First-principles data

AgLi4F5 (C2/m, #12), biaxially strained by +1.5% in the (001) plane, cell otherwise fixed
functional: PBEsol
average nearest-neighbor distance: 2.010 Å
shortest Li nearest-neighbour distance: 1.922 Å
largest Li–ligand distance in the first coordination shell: 2.101 Å

InSc2YN4 (R3m, #160)
functional: LDA
calculated lowest direct band-gap energy E_dir: 1.446 eV

CaTiAsBr (Pmm2)
functional: PET-OMat-S (machine-learned potential)
incompressibility: 44 GPa

Al6N5P (Cm)
functional: PBEsol
conduction-band effective mass: 0.27 m0

ordered AlP0.5As0.5 (P3m1, #156)
functional: PBE
frequency of the lowest Γ-point optical mode (negative values denote imaginary frequencies): 87.81 cm^-1
average electronic part of the relative permittivity: 8.806

rock-salt HfC (Fm-3m), -1% biaxial strain in the (001) plane
functional: PBEsol
average volume per atom: 12.0 Å3/atom

ordered LiTa0.5Nb0.5O3 (R3, #146), ε = +2% along [0001], all other strain components zero
functional: PBE
harmonic average of the effective mass of holes over crystal directions: 1.843 m0
energy difference ΔE with respect to the unstrained lattice: 2.952 meV/atom
tension-positive uniaxial stress: 4.310 GPa

spinel MgGa2O4 (Fd-3m)
functional: PBE0@PBE
calculated energy band gap: 5.79 eV

GaNaK2P2 (Ibam, #72), under uniaxial strain of +1.5% in the [010] direction
functional: PBE+D4
remark: doubtful
harmonic average of the effective mass of holes over crystal directions: 0.520 m0

NiRb2Ge2O6 (C2221, #20)
functional: PBE+U
total magnetic moment per atom: 0.18 μB/atom

PdZn3Mn4 (Im-3m, #229)
functional: MACE-MPA-0 (machine-learned potential)
incompressibility: 114 GPa

InS, sheet, +1.6% uniaxial strain in its plane, at right angles to a shortest lattice vector, other dimensions held
functional: r2SCAN+D4
ionization potential (IP): 6.57 eV

ordered Hg0.25Zn0.75S0.5Te0.5 (P3m1, #156)
functional: Stillinger-Weber (force field)
remark: without LO-TO splitting
highest-frequency Γ mode without LO–TO splitting: 418 cm^-1

PdP2 (C2/c, #15), (001) biaxial strain, ε = +1.5%
functional: PBEsol
energy difference ΔE with respect to the unstrained lattice: 4.764 meV/atom
mean biaxial stress (tension positive): 3.099 GPa

Al2YLaO6 (P4/mmm, #123)
functional: HSE06@PBE
calculated energy band gap: 4.88 eV

W3MoS3Se5 (P3m1)
functional: PBE+D3(BJ)
lattice constant a: 3.230 Å
unit-cell parameter c: 25.07 Å
density: 8.345 g/cm^3
average nearest-neighbor distance: 2.471 Å
shortest S nearest-neighbour distance: 2.416 Å
largest S–ligand distance in the first coordination shell: 2.417 Å

PdNi3 (Cmmm), -2.4% biaxial strain in the (100) plane
functional: PBEsol
average volume per atom: 11.3 Å3/atom

Li6O2ClBr (P4/mmm)
functional: MACE-MPA-0 (machine-learned potential)
VRH shear modulus G: 39.81 GPa
aggregate Young's modulus Y (VRH): 96.99 GPa
elastic stiffness c11: 99.30 GPa
elastic stiffness c12: 37.42 GPa
elastic stiffness c13: 36.25 GPa
elastic stiffness c33: 97.63 GPa

PF5 (P63/mmc, #194)
functional: optB88-vdW
conduction-band effective mass: 0.93 m0

Ga8CuY2 (P4/mmm, #123)
functional: PET-OMat-S (machine-learned potential)
elastic stiffness c44: 35.99 GPa
Poisson's ratio (Voigt–Reuss–Hill average): 0.284
longitudinal acoustic velocity (polycrystalline average): 4.143 km/s
isotropic aggregate V_S: 2.274 km/s
θ_D from the mean sound velocity: 283.0 K

SnHfTe4 (P2/m, #10)
functional: rev-vdW-DF2
density of states within about 0.2 eV of the Fermi energy: 0.456 states/eV per atom

rhombohedral graphite (C) (R-3m, #166), starting from the C2/m structure
functional: r2SCAN+rVV10
average volume per atom: 8.7 Å3/atom
experimental value: volume 8.74 Å³/atom (diffraction)

Ga4AlAs5 (Cm), +2% uniaxial strain along [010]
functional: vdW-DF-cx
calculated lowest direct band-gap energy E_dir: 0.224 eV
experimental value: Al0.2Ga0.8As (alloy, F-43m): band gap 1.76 eV (film, low temperature, -400 mV bias, photocurrent onset)

GaN, under uniaxial strain of +2% in the [1-100] direction
functional: GLLB-SC
calculated energy band gap: 2.74 eV
experimental value: unstrained GaN (P63mc): band gap 3.36 eV (300 K, direct)

GaIn5P6 (P31m, #157)
functional: PBEsol
ΔH_f: -0.23 eV/atom

ordered Sn0.5Si0.25Ge0.25O2 (Immm, #71), biaxially strained by +3% in the (001) plane, cell otherwise fixed
functional: r²SCAN
conduction-band effective mass: 0.18 m0

ordered AlP0.4As0.4Sb0.2 (I-4m2, #119)
functional: PBEsol
density: 3.376 g/cm^3
average nearest-neighbor distance: 2.441 Å
lattice constant a: 4.027 Å
unit-cell parameter c: 28.42 Å
⟨d_NN⟩ (Al site, 4-fold coordination): 2.466 Å

Cr3V4NaO12 (P1, #1)
functional: PBE+U
total magnetic moment per atom: 0.75 μB/atom

InAu2 (I4/mmm, #139), with the lattice vectors of Au2Al
functional: PBEsol+D3(BJ)
density of states within about 0.2 eV of the Fermi energy: 0.228 states/eV per atom
mean carrier speed at the Fermi energy: 12.45 10⁵ m/s

orthorhombic MgGeN2
functional: PBE
harmonic average of the effective mass of holes over crystal directions: 0.564 m0

AgAuNi2 (C2/m, #12), ↑↓↑↓ spin stacking of (010) planes
functional: r2SCAN+rVV10
total magnetic moment per atom: 0.00 μB/atom

ordered Ba0.5Ca0.5TiO3 (Imm2, #44)
functional: PBEsol
density: 5.004 g/cm^3
average nearest-neighbor distance: 2.020 Å
lattice constant a: 5.559 Å
length of lattice vector b: 7.802 Å
unit-cell parameter c: 5.648 Å
⟨d_NN⟩ (Ca site, 12-fold coordination): 2.809 Å